| compound | space group | system | theory | remark | result | experiment |
|---|---|---|---|---|---|---|
| ZrTiNbN3 (010) | Imm2, no. 44 | 8.8 Å film | PET-OMAD-S (machine-learned potential) | - | surface formation energy 1.2 J/m2 | - |
| TiO2 (titanium dioxide) | P6222, no. 180 | (10-11) surface, 7.8 Å film | GGA-PBEsol | - | ionization potential 7.9 eV | TiO2 (phase not stated): ionisation energy 7.3 eV |
| WTiO4 (100) | Imm2, no. 44 | 4.0 Å film | GGA-PBEsol | - | CBM depth below vacuum 4.1 eV | - |
| MgGeN2 (magnesium germanium nitride) | R-3m, no. 166 | neutral N vacancy, 28-atom cell | PBE+D3(BJ) | - | calculated largest energy gap near the Fermi level 1.452 eV; calculated occupied-unoccupied gap 0.000 eV | MgGeN2 (Pna21): band gap 4.28 eV (film, optical transmittance) |
| body-centered tetragonal zinc oxide (100) | - | 8.3 Å film | PET-MAD-S 1.6 (machine-learned potential) | - | surface formation energy 0.7 J/m2 | - |
| ordered BeSi0.5Ge0.5As2 | I-4, no. 82 | - | GGA-PBEsol | - | calculated VBM–CBM gap 0.5 eV | - |
| HfTi3N4 | C2/m | - | PET-OMAD-S (machine-learned potential) | - | volume per atom 10 Å^3/atom | - |
| Mo6C5 (110) | C2/m, no. 12 | 13.3 Å film | GGA-PBE | - | mean NN distance 2.050 Å; film thickness t from the outermost nuclear positions 12.07 Å; shortest interatomic distance 1.960 Å | - |
| ordered GaTe0.5Se0.5 | P-3m1, no. 164 | sheet, 3 layers | PET-OMAD-S+D3(BJ) (machine-learned potential) | - | cleaving energy 0.6 J/m2 | - |
| LiSn (110) | P2/m, no. 10 | 5.4 Å film | GGA-PBE | doubtful | average DOS within approximately ±0.2 eV of the Fermi level 0.401 states/eV per atom | - |
| Mo3S4SeTe | Cm, no. 8 | P substitutional on S (site 1 of 4), 1 in 20 | PBE+D3(BJ) | - | energy of substitution 1.5 eV | - |
| Ba5SrGaBiO2 | Pmm2, no. 25 | - | SevenNet-l3i5 (machine-learned potential) | - | modulus of rigidity (Hill average) 12.66 GPa; aggregate Young's modulus Y (VRH) 33.30 GPa; maximum phonon frequency at Γ (simulation cell) 217.9 cm-1; VRH Poisson's ratio 0.315; longitudinal wave speed cL in a polycrystal 2.943 km s⁻¹; aggregate shear-wave velocity VS 1.529 km s⁻¹ | - |
| Li2O | Fm-3m | (111) surface, 13.4 Å film | GGA-PBEsol | - | ionization potential 4.0 eV | - |
| GaAl2PAs2 | P3m1 | (11-20) surface, 5.9 Å film | DFT-LDA | - | CBM depth below vacuum 5.3 eV | - |
| ordered SnGe0.5Si1.5N4 | C2, no. 5 | neutral antisite Ge on the Sn sublattice, 28-atom cell, from the pure elements | GGA-PBE | - | ΔEf -0.7 eV | - |
| ordered TaW0.5Mo0.5S4 | Pmm2, no. 25 | - | r2SCAN+D3(BJ) | - | unit-cell parameter a 3.253 Å; lattice parameter b 12.21 Å; c 5.647 Å | - |